Volume: theory against experiment

KYbS2 (R-3m): calculated: DFT-r2SCAN 25.28 Å³/atom | experiment: 24.70 Å³/atom (301 K, diffraction)
CeS (Fm-3m): calculated: SCAN 24.12 Å³/atom; DFT-PBEsol 21.92 Å³/atom; DFT (LDA) 21.56 Å³/atom; PET-OMat-S (machine-learned potential) 23.08 Å³/atom; DFT-HSE06 21.81 Å³/atom; DFT-PBE 23 Å³/atom; rVV10 24 Å³/atom; DFT-r2SCAN 24.39 Å³/atom | experiment: 24.11 Å³/atom (diffraction)
CuAl2-type FeSn2: calculated: DFT-PBEsol 18.12 Å³/atom; WC 18.2 Å³/atom; PET-OMat-S (machine-learned potential) 19.2 Å³/atom; BEEF-vdW 19.63 Å³/atom; DFT-r2SCAN 19.22 Å³/atom; DFT-PBE 19.15 Å³/atom | experiment: 18.97 Å³/atom (diffraction); 18.92 Å³/atom (295 K, diffraction)
Lu2MnS4 (Fd-3m): calculated: PET-OMat-S+D3(BJ) (machine-learned potential) 22.38 Å³/atom; DFT-PBE 23.25 Å³/atom; DFT-r2SCAN 23.12 Å³/atom; DFT-PBEsol 22.17 Å³/atom | experiment: 23.26 Å³/atom (diffraction)
PdGa5 (I4/mcm): calculated: r²SCAN+rVV10 16.86 Å³/atom; PET-OMAD-S (machine-learned potential) 16.87 Å³/atom; DFT-r2SCAN 17.1 Å³/atom; DFT-PBE 17.88 Å³/atom; DFT-PBEsol 16.88 Å³/atom | experiment: 17.33 Å³/atom (diffraction)
CsBi2CuS4 (Cmc21): calculated: r²SCAN+rVV10 25.86 Å³/atom; DFT-r2SCAN 26.98 Å³/atom; DFT-PBE 27.58 Å³/atom; r²SCANh 27.11 Å³/atom | experiment: 26.35 Å³/atom (diffraction)
C9H6CrO3 (P21/m): calculated: HSE06+D3 11.16 Å³/atom; r²SCAN+D3(BJ) 10.73 Å³/atom; DFT (LDA) 9.962 Å³/atom; PET-OMat-S+D3(BJ) (machine-learned potential) 11.15 Å³/atom; rVV10 10.76 Å³/atom; r²SCAN+rVV10 10.41 Å³/atom | experiment: 11.10 Å³/atom (100 K, diffraction)
Ba (Im-3m): calculated: DFT-PBEsol 58.14 Å³/atom; PBE0 67.16 Å³/atom; r²SCAN+rVV10 62.74 Å³/atom; DFT-PBE 63.49 Å³/atom; r²SCANh 66.6 Å³/atom; DFT-r2SCAN 65.05 Å³/atom; B3LYP 68.46 Å³/atom; DFT-HSE06 67.02 Å³/atom | experiment: 63.44 Å³/atom (300 K, diffraction); 62.50 Å³/atom (5 K, diffraction)